DFT-LDA predicts that Hf₂NbO₈Ti (space group Pmm2) has a highest spin moment of any atom of 0.340 μ_B.
DFT (PBEsol) predicts that Al₆TiW (space group Cmmm) has a density of states N(E) averaged over approximately EF ± 0.2 eV of 0.248 states/eV per atom.
WC gives HgSeTe₂Zn₂ (space group I-4m2) a formation enthalpy of -0.37 eV atom⁻¹.
PBE+D3(BJ) gives α-aluminum fluoride (space group R-3c) a theoretical Eg of 7.53 eV. In experiments on it, the band gap is 11.0 eV (approximate value).
r2SCAN meta-GGA gives ordered AlAs₀.₅Sb₀.₅ (space group P-4m2) an average volume per atom of 26.1 Å^3/atom.
GFN1-xTB (tight binding) gives Bi₄GeTe₇ (space group P-3m1) an average volume per atom of 28.9 Å^3/atom.
r2SCAN meta-GGA predicts that indium antimonide (space group Cmcm) has an average volume per atom of 28.8 Å^3/atom. Experimentally, InSb (F-43m) has a volume of 34.12 Å³/atom (diffraction).
r2SCAN meta-GGA predicts that rock-salt barium sulfide (space group Fm-3m) has a bulk elastic modulus of 44 GPa. In the lab, it shows a bulk modulus of 55.1 GPa (diamond-anvil powder XRD).